Within DFT-PBEsol, NbAs [I4₁md] (+2.4% axial strain in the [001] direction) is found to have a volume of 17 Å³ per atom. Experiment gives unstrained NbAs (I41md) a volume of 17.39 Å³/atom (diffraction).